Computed values

compound  space group  system  method  remark  calculated band gap [eV]  lab value
HfSiGe2  Pm  -  r²SCAN+SOC  -  0.00  -
WSe3  P-1  -  B3LYP  doubtful: the run may have ended in a false, metastable or unconverged electronic or spin state  0.00  -
MgCd2ZnTe4  #8  under biaxial strain of +2% in the (001) plane  PBE0@PBE  -  2.23  -
Bi2S3 (bismuth trisulfide)  -  atomically thin sheet  GLLB-SC  -  2.22  -
CrMn2Sn  #225  -  DFT-LDA  doubtful  0.00  -
cubic potassium tantalum oxide  -  -  r2SCAN meta-GGA  -  2.63  band gap = 3.4 eV
SnGeTi2O8  Pmmm  -0.8% uniaxial strain along [001]  HSE06 hybrid DFT  -  3.06  -
orthorhombic monostrontium ruthenate  -  +2.4% (100) biaxial strain, out-of-plane dimension fixed  DFT (PBEsol)  -  0.00  unstrained SrRuO3 (Pnma): band gap = 0 eV (a metal, no gap)
CdZn2SeTe2  #8  lattice parameters set to CdZn2STe2 values  HSE06 hybrid DFT  -  1.81  -
Li2BiSbO6  #83  lattice parameters set to Li2TaSbO6 values  DFT (PBE)  -  0.38  -
Sr2SCl2  Ibam  -  PBE+D3(BJ)  -  2.92  -
Sn2S3Se  Cm  +1.5% biaxial strain in the (100) plane, other dimensions held  r²SCAN+D3(BJ)  -  1.40  -
Sc2Al3In3O12  #146  -  LAK  -  4.08  -
ScCu2GaO4  #164  -  GW (G0W0 from PBE)  -  1.96  -
Ca4CI4  #139  -  DFT (PBE)  doubtful: the gap is so narrow that the bands may be crossed or inverted  0.05  -
rutile GeO2  P42/mnm  -  HSE03  -  3.15  band gap = 4.68 eV (rutile, 10 K, optical absorption)